At the PET-OMat-S+D3(BJ) (machine-learned potential) level, Li2CdSnS4 in #121 shows a lowest zone-centre optic mode frequency (negative when imaginary) of 69.80 cm-1.
At the r2SCAN level, B2 LiBr shows a V/N of 21.8 A^3/atom. Experimentally, LiBr (Fm-3m) has a volume of 20.81 Å³/atom (diffraction).
At the rev-vdW-DF2 level, a 2D form of GaS (under an in-plane biaxial strain of -3%) shows an ionisation energy of 6.42 eV.
At the PBEsol level, Hf2NbN3 in #139 (+2.4% strain applied along the [001] axis) shows a density of states N(E) averaged over approximately EF ± 0.2 eV of 0.333 states/eV per atom, an energy relative to the unstrained structure of 10.36 meV/atom and an axial stress under uniaxial loading (tensile positive) of 11.95 GPa.
At the r2SCAN level, BiP3Se2Te4 in #44 shows a density of states N(E) averaged over approximately EF ± 0.2 eV of 0.510 states/eV per atom.
According to PBE, In3GaAs2Bi2 in #115 has a lowest zone-centre optic mode frequency (negative when imaginary) of 24.30 cm-1.
According to PBE, a 2D form of MoW3Se8 (under an in-plane biaxial strain of +3%) has a theoretical smallest direct gap of 1.202 eV.
At the PBE level, Li4HgGeO4 in #12 shows a density of states N(E) averaged over approximately EF ± 0.2 eV of 0.163 states/eV per atom.
According to PET-OMAD-S (machine-learned potential), ZrNb2PdSi4 in #6 has a V/N of 15.5 A^3/atom.
At the PET-OMat-S (machine-learned potential) level, MnFePt6 in #225 (fixed MnFeNi6 cell) shows a VRH shear modulus G of 287.5 GPa, a modulus of elasticity (Hill average) of 776.4 GPa, a C11 of 1095 GPa, a C12 of 747.2 GPa, a C44 of 402.8 GPa and a ν_VRH of 0.350.
According to PBE, InGaP2 in #8 has a minimum first-shell distance around P of 2.362 angstrom and a maximum distance from P to its first-shell neighbors of 2.567 angstrom.
At the r2SCAN level, InGaAl2O6 in #146 (+3% strain applied along the [11-20] axis) (remark: doubtful) shows a hole effective mass (harmonic mean over directions) of 1.685 mₑ.